Simulation summary

At the PET-OMat-S (machine-learned potential) level, GaAl₂BAs₄ (R3m) (remark: without LO-TO splitting) shows a top zone-centre optical mode of 609 cm-1.
At the r²SCAN level, LaTaO4 (Cmc21) (-3.6% biaxial strain in the (010) plane, other dimensions held) (remark: without LO-TO splitting) shows a top zone-centre optical mode of 856 cm-1. In the lab, unstrained LaTaO4 (P21/c) shows a highest zone-centre phonon of 832 cm⁻¹ (polycrystal, 97.5% dense, infrared reflectivity fit).
At the PBEsol level, Pb₂ZnS₃ (C2/m) (remark: without LO-TO splitting) shows a top zone-centre optical mode of 291 cm-1.
According to PBEsol, magnesium acetylide (P4₂/mnm) (under biaxial strain of -0.8% in the (110) plane) (remark: without LO-TO splitting) has a top zone-centre optical mode of 1963 cm-1.
According to PET-OMat-S (machine-learned potential), CuAu₂AgIn (P3m1) (remark: without LO-TO splitting) has a top zone-centre optical mode of 173 cm-1.
According to HSE06, Hf₅TiS₆ (P-62m) (under biaxial strain of -1% in the (0001) plane) (remark: without LO-TO splitting) has a top zone-centre optical mode of 373 cm-1.
At the r²SCAN level, SrCu₂O₃ (Pmmn) (-1% [001] uniaxial strain) (remark: doubtful: the result may have an error that comes from the set-up or the analysis; without LO-TO splitting) shows a top zone-centre optical mode of 593 cm-1.
According to r²SCAN, Lu3NbO7 (Cmcm) (on the lattice of La3NbO7) (remark: without LO-TO splitting) has a top zone-centre optical mode of 847 cm-1.
At the SevenNet-0+D3(BJ) (machine-learned potential) level, AsFCl2 (Cm) (at 3 GPa) (remark: without LO-TO splitting) shows a top zone-centre optical mode of 509 cm-1.
According to PBEsol, InGaPSb (Pmm2) (remark: without LO-TO splitting) has a top zone-centre optical mode of 309 cm-1.
At the PET-OMAD-S (machine-learned potential) level, Ca₃AlN₃ (P4/mmm) (remark: without LO-TO splitting) shows a top zone-centre optical mode of 985 cm-1.
At the HSE03 level, FePt₂Ni (P4/mmm) (under biaxial strain of +1% in the (001) plane) (remark: without LO-TO splitting) shows a top zone-centre optical mode of 229 cm-1.
At the MACE-MPA-0 (machine-learned potential) level, ScCdPt4 (F-43m) (remark: without LO-TO splitting) shows a top zone-centre optical mode of 240 cm-1.
According to MACE-MPA-0 (machine-learned potential), Ge₃Si₅ (R3m) (remark: without LO-TO splitting) has a top zone-centre optical mode of 402 cm-1.
At the MACE-MPA-0 (machine-learned potential) level, ZrCo3B (Pm-3m) (on the lattice of ZrRh3B) (remark: without LO-TO splitting) shows a top zone-centre optical mode of 460 cm-1.
At the HSE06+D3(BJ) level, As₄Se₅ (P2₁/m) (under 6 GPa) (remark: without LO-TO splitting) shows a top zone-centre optical mode of 286 cm-1.